cubic perovskite BiAlO3 in Pm-3m, no. 221, started as R-3m / HSE06@PBE / calculated direct gap E_g,dir: 3.042 eV
YAl3O6 in R3, no. 146, +1.6% uniaxial strain along [0001] / GLLB-SC / calculated E_gap: 8.7 eV
ordered HgSe0.5Te0.5 in P-4m2, no. 115, on the lattice of Cd2SeTe / DFT (PBE) / average nearest-neighbor distance ⟨d_NN⟩: 2.750 Å / avg. NN distance at the Hg site (4 neighbors): 2.779 Å
beta-Cu2HgI4 / DFT (PBE) / calculated direct gap E_g,dir: 0.571 eV [experiment: Cu2HgI4 (I-42m): band gap = 1.96 eV (film, optical measurement)]
FeCoPtNi in Pmmm, no. 47, +1.6% biaxial strain in the (010) plane / PET-OMat-S (machine-learned potential) / strain energy E_s: 4.154 meV/atom / mean in-plane stress σ_∥ (positive = tensile): 3.255 GPa
BaPbZr2O6 in Pmm2, +1.5% uniaxial strain along [001] / DFT-LDA / cell length a: 4.100 Å / unit cell dimension b: 8.192 Å / length of lattice vector c: 4.221 Å / calculated density: 7.297 g/cm3 / distance from barium to the furthest atom in its first coordination sphere: 3.155 Å / ⟨ε_⊥⟩: -0.416 %
GeSe2 in I-42d, no. 122, +4.5% uniaxial strain along [001] / PET-OMat-S (machine-learned potential) / atomic volume: 30 Å³ per atom
MnHI in P6_3/mmc, no. 194 / SevenNet-0 (machine-learned potential) / formation energy per atom: -0.1 eV per atom
TaW6N7 in R-3, no. 148 / DFT (r2SCAN) (remark: doubtful: the average over energy may be far from the value at the Fermi level itself, and can even change the other way) / density of electronic states g(E) within roughly 0.4 eV on either side of the Fermi level: 0.370 states/eV per atom
MgInAlO4 in R3m, no. 160 / DFT (r2SCAN) (remark: without LO-TO splitting) / highest Γ-point phonon frequency: 724 1/cm
Hf4AuCuAl6 in C2/m / DFT (PBE) / density of electronic states g(E) within roughly 0.4 eV on either side of the Fermi level: 0.640 states/eV per atom
ZnSO4 in F-43m, no. 216 / DFT (PBE) / formation energy per atom: -1.3 eV per atom [experiment: ZnSO4 (orthorhombic, Pnma): formation enthalpy = -978.2 kJ/mol, or -1.69 eV/atom (298 K)]
Fe3Bi4O6F6 in I-43m, no. 217 / PBE+U / atomic volume: 16 Å³ per atom
MnO2 in P4_2nm, no. 102 / DFT (PBE) / hole eff. mass (directional harmonic avg.): 2.103 mₑ / largest local magnetic moment (spin contribution): 2.241 Bohr magnetons [experiment: MnO2 (rutile, P42/mnm): ordered moment = 2.34 μB (for Mn, neutron scattering)]
TiSiO4 in Cmmm, no. 65 / r2SCAN+D3(BJ) / frequency of the lowest Γ-point optical mode (negative values denote imaginary frequencies): 130.8 1/cm
Ti3NbO8 in P-4m2, no. 115 / MACE-MPA-0 (machine-learned potential) / atomic volume: 11 Å³ per atom
ordered Si1.5Ge0.5C in P3m1, no. 156, at 10 GPa / GFN1-xTB (tight binding) / density of electronic states g(E) within roughly 0.4 eV on either side of the Fermi level: 0.136 states/eV per atom
Ge9Sn2Si in Cm, +1.5% uniaxial strain along [001] / DFT (r2SCAN) / atomic volume: 25 Å³ per atom
LiCr2InF8 in I422 / DFT (PBE) / cell length a: 5.294 Å / length of lattice vector c: 10.43 Å / calculated density: 4.291 g/cm3 / average nearest-neighbor distance ⟨d_NN⟩: 2.035 Å / shortest In nearest-neighbour distance: 2.239 Å / distance from indium to the furthest atom in its first coordination sphere: 2.239 Å
Sr3NCl3 in Pm-3m / PET-OMat-S+D3(BJ) (machine-learned potential) / atomic volume: 26 Å³ per atom
CuBiNCl in R3m, no. 160 / rev-vdW-DF2 / formation energy per atom: 0.1 eV per atom
GeSi2O6 in C2, no. 5, +0.5% biaxial strain in the (001) plane / DFT (r2SCAN) / distance from silicon to the furthest atom in its first coordination sphere: 1.624 Å / out-of-plane strain ε_⊥ for the (001) orientation: -0.183 %
rock-salt ZnO / DFT-LDA / atomic volume: 9 Å³ per atom [experiment: ZnO (P63mc): volume = 11.90 Å³/atom (293 K, diffraction)]
NaLi2F3 in P2/m, no. 10 / PET-MAD-S 1.6 (machine-learned potential) (remark: without LO-TO splitting) / highest Γ-point phonon frequency: 539 1/cm